DFT results

formula  symmetry  system  measured  theory  volume [Å³ per atom]
Al₃GaAs₃Sb  P3m1  under biaxial strain of -1.2% in the (0001) plane  -  MS2  24.0
CuYSe₂  C2/m  -  -  r2SCAN meta-GGA  23.2
ZnRuBaGe₂  I-4m2  -  -  r2SCAN meta-GGA  22.0
Mg₂AsSbO₆  R-3  -  -  r²SCAN+D3(BJ)  11.6
Al₂In₂NP₃  Amm2  under biaxial strain of -3% in the (001) plane  -  HSE06 hybrid DFT  19.4
SnCdAsSb  R3m  -  -  OFR2  30.9
Zn₃Hg₃S₄Te₂  Cm  -  -  optB88-vdW  26.7
InGa2N3  I-4m2  -1.5% uniaxial strain along [001]  -  MACE-MPA-0 (machine-learned potential)  12.9
AgNaSeTe₂  C2/c  -  -  GGA-PBEsol  28.7
Tl₂CaI₄  C2/m  -  -  GGA-PBEsol  40.2
Ag₂CuAu₃  C2/m  +1.5% uniaxial deformation along [010]  -  PET-MAD-S 1.6 (machine-learned potential)  16.6
rock-salt InN  Fm-3m  -  InN (P63mc): volume 15.39 Å³/atom (diffraction)  vdW-DF3-opt2  12.8